With PBE, we obtain for orthorhombic beta-LiAlO$_{2}$ a volume of 10 Å³/atom. As measured, LiAlO2 (P41212) has a volume of 10.43 Å³/atom (345 K, diffraction).
Calculations on ScIrGa (Pnma, #62) with r2SCAN yield a volume of 17 Å³/atom.
Calculations on KSbF$_{6}$ (P$\bar{3}$1c, #163) with r2SCAN yield a volume of 19 Å³/atom.
Calculations on Na2Cd2O3 (Imma) with r2SCAN+U yield a volume of 15 Å³/atom.
Calculations on LiTlCl$_{2}$ (I4/mcm, #140) with r2SCAN+rVV10 yield a volume of 23 Å³/atom.
Calculations on ordered inverse spinel Mn$_{2}$TiO$_{4}$ with r2SCAN+U yield a volume of 12 Å³/atom. Measurements on Mn2TiO4 (P4322) find a volume of 11.64 Å³/atom (diffraction).
With r2SCAN, we obtain for HgNpO$_{4}$ (Cmmm, #65) a volume of 15 Å³/atom.
Calculations on MgNiTi2O6 (R-3) with r2SCAN+U yield a volume of 10 Å³/atom.
Calculations on BaAu$_{4}$Ga$_{4}$ (I4/m, #87) (ISPIN = 1) with r2SCAN yield a volume of 21 Å³/atom.
Calculations on CaLaAu$_{2}$Ge$_{2}$ (P$\bar{6}$m2, #187) with r2SCAN yield a volume of 23 Å³/atom.
Calculations on Ca(BF$_{4}$)F (C2/c, #15) with PBE yield a volume of 17 Å³/atom.
Calculations on Li$_{4}$SrP$_{2}$ (R$\bar{3}$m, #166) with r2SCAN yield a volume of 18 Å³/atom.
Calculations on CuAu-ordered GaSb$_{0.5}$As$_{0.5}$ with r2SCAN+rVV10 yield a volume of 25 Å³/atom.
Calculations on Be$_{3}$Ga$_{2}$B$_{2}$S$_{9}$ (P1, #1) with r2SCAN yield a volume of 17 Å³/atom.
Calculations on Li$_{2}$SrBeF$_{6}$ (F222, #22) with HSE06 yield a volume of 13 Å³/atom.
With r2SCAN+rVV10, we obtain for CsKNb2Se6 (Cm) a volume of 29 Å³/atom.
With r2SCAN, we obtain for Sr2Mn5Sb4F2 (P-4m2) a volume of 23 Å³/atom.
Calculations on Cu$_{2}$CdSe$_{6}$ (Pnnm, #58) with r2SCAN yield a volume of 21 Å³/atom.
Calculations on Bi$_{2}$O$_{2}$Se (Pnma, #62) with r2SCAN+D4 yield a volume of 20 Å³/atom. Experiment gives Bi2O2Se (I4/mmm) a volume of 18.49 Å³/atom (diffraction).
Calculations on Zr5ZnSb3 (P63/mcm) with r2SCAN+rVV10 yield a volume of 21 Å³/atom.
Calculations on LiGaO$_{2}$ (P4/mmm, #123) with PBE yield a volume of 9 Å³/atom. As measured, LiGaO2 (Pna21) has a volume of 10.75 Å³/atom (diffraction).
With HSEsol, we obtain for Sn$_{5}$S$_{2}$I$_{6}$ (C2/m, #12) a volume of 33 Å³/atom.
Calculations on Gd$_{5}$Ag$_{2}$Au$_{8}$In$_{5}$ (I4/mmm, #139) with r2SCAN yield a volume of 21 Å³/atom.
Calculations on D03 Cu$_{3}$Sn with r2SCAN yield a volume of 14 Å³/atom. In experiments on Cu3Sn (Cmcm), the volume is 14.27 Å³/atom (293 K, diffraction).